First-principles data

Compound, Symmetry, Theory, Volume [Å³/atom], expt.
cesium lithium zinc sulfide CsLiZnS2, I-4m2, HSE06, 23.4, -
1T-titanium ditelluride, -, optB86b-vdW, 26.5, volume = 26.76 Å³/atom (diffraction)
DySnO3Cl, C2/m, r2SCAN+rVV10, 15.9, -
scandium indium nitride Sc6In2N, Fm-3m, r²SCAN, 20.3, -